{"formula": "Ni2Si3", "sg": "P63/mmc", "xc": "DFT (r2SCAN)", "ΔEf [eV atom⁻¹]": -0.39}
{"formula": "BiOF", "sg": "Pnma", "xc": "r2SCAN+D4", "mean atomic volume [Å3/atom]": 15.9, "expt.": "BiOF (P4/nmm): volume = 14.57 Å³/atom (diffraction)"}
{"formula": "Cs2RbBi2Ta3O12", "sg": "C2/m", "xc": "r2SCAN+rVV10", "mean atomic volume [Å3/atom]": 19.2}
{"formula": "Na4Ga3Ge3O12(OH)", "sg": "Cc", "xc": "DFT (r2SCAN)", "calculated bandgap energy [eV]": 3.67}
{"formula": "Cd8Sb2Te5 (110) surface", "sg": "C2/c", "xc": "r2SCAN+rVV10", "remark": "perhaps lowered by a distortion", "γ_surf [J m-2]": 0.42}
{"formula": "NaRuO3", "sg": "P-31c", "xc": "DFT (r2SCAN)", "mean atomic volume [Å3/atom]": 12.3}
{"formula": "Lu2ReSi3 (10-10) surface", "sg": "P63/mmc", "xc": "DFT (r2SCAN)", "γ_surf [J m-2]": 1.09}
{"formula": "Hf2ZrO6 (010) surface", "sg": "Pbcn", "case": "against: GaN", "xc": "band alignment (HSE06, as a correction to r2SCAN)", "remark": "about 0.9 eV less on a face of like energy", "HSE06 valence band offset (hole barrier) from GaN [eV]": 1.94}